Simulation summary

| compound | space group | system | functional | remark | result | measured |
|---|---|---|---|---|---|---|
| Ga2PAs | Pm | - | RPBE+D3 | - | calculated bandgap energy 1.22 eV | Ga2PAs (alloy, F-43m): band gap 2.0 eV (300 K) |
| inverse Heusler Mn2RuSi | F-43m | - | PBE | doubtful | N(E) within ~0.2 eV of E_F 0.335 states/eV per atom; mean Fermi speed 2.320 10⁵ m/s; spin polarization around the Fermi energy 89.64 %; maximum local spin moment 2.644 μ_B | - |
| MgS4Zn3 | #221 | - | PBEsol | - | atomic volume 16.2 A^3/atom | - |
| defect chalcopyrite Al2Se4Zn | - | [001] axis strained uniaxially by -3% | HSE06@PBE | - | calculated lowest direct bandgap 2.973 eV | unstrained Al2Se4Zn (I-4): band gap 3.68 eV (single crystal, 10 K, direct, from A exciton series limit, E\|\|c, excitonic reflection spectra) |
| Ba2ZrTiO6 | P4/mmm | +3% uniaxial strain along [110] | PBE | - | calculated bandgap energy 2.14 eV | unstrained Ba2ZrTiO6 (alloy, Pm-3m): band gap 3.3 eV (diffuse reflectance) |
| Mg3SSe2 | P3m1 | - | GW (G0W0 from PBE) | - | calculated lowest direct bandgap 3.893 eV | - |
| Cs4Si3Te3 | #42 | - | LAK | - | N(E) within ~0.2 eV of E_F 0.312 states/eV per atom | - |
| BaO6PbSn2 | #123 | - | PBE+U | - | calculated bandgap energy 1.15 eV | - |